First-principles data

With LDA, we obtain for CaMg (space group Pm-3m) a cell volume per atom of 29.8 Å3/atom. Calculations on Ag6InSn (space group P4/mmm) (+2% biaxial strain in the (100) plane) with PBE (remark: doubtful) yield a D(E) averaged from about 0.2 eV below to about 0.2 eV above EF of 0.265 states/eV per atom. In experiments on CdS (P63mc), the volume is 25.12 Å³/atom (diffraction). With PBE, we obtain for wurtzite CdS (space group P6₃mc) a cell volume per atom of 26.2 Å3/atom. With r2SCAN, we obtain for Sr₂H₃I (space group P-3m1) (ε_[1-100] = -2%, uniaxial) an electron effective mass m* of 0.56 m_e. With PBE, we obtain for BaSrTi2O6 (space group Amm2) (+1.5% uniaxial strain along [001]) a unit cell dimension a of 3.946 Å, a lattice parameter b of 7.891 Å, a cell parameter along the c axis of 8.378 Å, a ρ of 5.305 g/cc, a mean distance to the closest neighbouring atom of 2.065 Å and a shortest bond length from Sr to its first coordination sphere of 2.663 Å. With HSEsol, we obtain for pyrite-type ZnSe₂ (space group Pa-3) a theoretical band gap Eg of 1.60 eV. With PBEsol, we obtain for CoAl₃ (space group P4/mmm) (remark: doubtful) a ⟨vF⟩ of 5.752 10⁵ m/s. With vdW-DF2, we obtain for rhombohedral NaNbO₃ (space group R3c) (ε_[0001] = -0.75%, uniaxial) a strain-induced change in total energy of 1.011 meV per atom and an applied uniaxial stress (σ > 0 for tension) of -1.044 GPa. Experiment gives BaTiO3 (P4mm) a band gap of 3.3 eV (n-type). With GW (G0W0 from PBE), we obtain for orthorhombic perovskite BaTiO₃ a theoretical band gap Eg of 3.72 eV. Calculations on half-Heusler MnPdSb with CHGNet 0.3.0 (machine-learned potential) yield a second-order elastic constant C11 of 91.23 GPa, a second-order elastic constant C12 of 91.56 GPa and a second-order elastic constant C44 of -7.22 GPa. Calculations on Ba₂ZrTiO₆ (space group Fm-3m) with r²SCAN0 yield a theoretical direct band gap of 5.064 eV. Calculations on Rb₃CrF₆ (space group I4/mmm) with PBEsol yield a cell volume per atom of 19.1 Å3/atom.